* Mn2FePd3 (space group Cmmm): DFT (LDA) (remark: doubtful) density of states within about 0.2 eV of the Fermi energy 1.525 states/eV per atom, spin polarization near E_F 36.69 %, largest local magnetic moment (spin contribution) 3.039 μB
* hexagonal AlVS4 (space group #187), with the lattice vectors of CrVS4: PBE+D3(BJ) average nearest-neighbour interatomic distance 2.342 Å, average of the 6 shortest interatomic distances from the Al site 2.366 Å
* AlB2-type TaB2 (space group P6/mmm): optB88-vdW resistivity–mean free path product in the basal plane 5.870 10⁻¹⁶ Ω m², product of resistivity and electron mean free path along the c direction 5.651 10⁻¹⁶ Ω m²
* tetragonal VSi2 (space group #139): vdW-DF-cx density of states within about 0.2 eV of the Fermi energy 0.406 states/eV per atom, average v_F 5.061 10⁵ m/s, energy relative to the P6422 phase 66.93 meV/atom
* trigonal Mg3Zn3S5Se (space group #156), -0.75% uniaxial strain parallel to [11-20]: HSE06@PBE calculated smallest direct gap 2.852 eV
* monoclinic ordered Hf0.5Ti0.5Cl4 (space group #3), -1.5% uniaxial strain parallel to [001]: optB88-vdW calculated smallest direct gap 2.346 eV
* cubic NiCo2S4 (space group #227): DFT-PBEsol lattice constant a 9.197 Å, density ρ 5.206 g cm⁻³, average nearest-neighbour interatomic distance 2.160 Å, shortest Co–neighbor distance in the first coordination shell 2.219 Å, longest Co bond length in the first coordination shell 2.219 Å; vs observed: a = 9.392 Å (spinel)
* orthorhombic Cs2OsCl3Br3 (space group #42): DFT (r2SCAN) (remark: doubtful: it includes the strain energy of another functional's geometry) E_f -1.4 eV atom⁻¹
* MnZn5O6 (space group P3m1), +3% uniaxial strain along [11-20]: rigid-ion Morse (force field) energy difference ΔE with respect to the unstrained lattice 2.907 meV/atom, uniaxial stress (+ tensile, − compressive) 2.521 GPa
* hexagonal ordered Mo0.5W0.5S2 (space group #187): MS2 calculated smallest direct gap 1.510 eV; vs observed: Mo0.5W0.5S2 (alloy, P63/mmc): smallest direct gap = 1.85 eV (photoluminescence)
* orthorhombic VNbO4 (space group #65), biaxially strained by +2% in the (100) plane: MACE-MPA-0 (machine-learned potential) volume per atom 12 Å3/atom
* orthorhombic CoB (space group #62), uniaxially strained by +2% along [100], zero transverse strain: DFT (LDA) (remark: doubtful) density of states within about 0.2 eV of the Fermi energy 0.219 states/eV per atom